Li2OsNbO6 in R3, transition: Néel by r2SCAN fit to orders → Weiss constant from a fit to ordered spin states -542 K
Rh5Ga2Sn in Pbam by r2SCAN → atomic volume 15 A^3/atom
TaO(AsO4) in C2 by r2SCAN → calculated bandgap energy 4.0 eV
CsCl-type CsH in Pm-3m by r2SCAN → atomic volume 28 A^3/atom; vs measured: CsH (Fm-3m): volume = 32.40 Å³/atom (diffraction)
half-Heusler LiMgBi in F-43m by PBEsol → fixed-lattice dE_g/dT near 300 K -0.162 meV/K, electronic dielectric constant calculated with PBEsol 12.8, static dielectric constant (PBEsol) 17.9, average polar phonon energy (PBEsol) 30 meV
CsSbTeO6 in Imma by r2SCAN+rVV10 → G-modulus 91 GPa, E-modulus 223 GPa
AgSbSe2 in Fd-3m by r2SCAN+rVV10 → atomic volume 23 A^3/atom
CaCu3Ru4O12 in Im-3 by r2SCAN → formation enthalpy -1.3 eV/atom
Cs5BiO5 in P1 by r2SCAN → ρ 5.56 g/cm³, energy relative to competing phases 11 meV per atom, atomisation energy per atom 3.16 eV/atom
MoB2 in P6_3/mmc, no spin by r2SCAN → calculated bandgap energy 0.0 eV; vs measured: MoB2 (hexagonal, P6/mmm): band gap = 0 eV (metallic, no gap)
KH2F2(BF4) in C2 by PBE → formation enthalpy -2.4 eV/atom
BaZrTeO6 in P-6c2 by r2SCAN → magnetic moment 0.0 μB/atom